We ran PBEsol on chalcopyrite copper gallium telluride in I4̄2d and found that its volume is 26.8 Å³/atom. When ZrSn₂S₃Se₃ in P3m1 (uniaxial strain ∥ [112̄0]: +0.75%) is calculated with PET-MAD-S 1.6+D3(BJ) (machine-learned potential), the volume is 24.5 Å³/atom. We ran PBEsol on Mg₅Se₃Te₂ in Imm2 and found that its volume is 28.8 Å³/atom. We ran HSE06 on SrScPO in Pmc2₁ and found that its volume is 23.8 Å³/atom. We ran PET-OMAD-S+D3(BJ) (machine-learned potential) on LaAg₂InO₄ in P3̄m1 and found that its volume is 16.3 Å³/atom. When SnSi₂ in I4̄m2 is calculated with GFN1-xTB (tight binding), the volume is 25.1 Å³/atom. In experiments on PdTe2 (P-3m1), the volume is 23.90 Å³/atom (113 K, diffraction). When palladium ditelluride (PdTe₂) in Pa3̄ is calculated with WC, the volume is 24.4 Å³/atom. When Ti₂S₂SeTe in P3m1 is calculated with vdW-DF3-opt1, the volume is 20.9 Å³/atom. We ran r²SCAN on VNbWC₃ in I4mm (uniaxial strain ∥ [100]: +1%) and found that its volume is 10.3 Å³/atom. When Pt2Ni2Cu3Ru in Fmmm is calculated with r²SCAN, the volume is 12.5 Å³/atom. We ran LDA on CaMg₂Ni₂ in I4/mmm and found that its volume is 17.8 Å³/atom. When P₃S₃O₂ in I4/mmm is calculated with rVV10, the volume is 15.2 Å³/atom. In experiments on CsNdO2 (P63/mmc) at ambient pressure, the volume is 20.03 Å³/atom (diffraction). When CsNdO₂ in R3̄m (at a pressure of 4 GPa) is calculated with PBEsol, the volume is 18.3 Å³/atom. When Pb5CdS5Se in P3m1 is calculated with r²SCAN, the volume is 26.0 Å³/atom. When AlB₄N₅ in R3m (at a pressure of 5 GPa) is calculated with PBEsol, the volume is 6.6 Å³/atom. We ran r²SCAN on Ti₂ZrVGe₂ in P4̄m2 and found that its volume is 16.8 Å³/atom.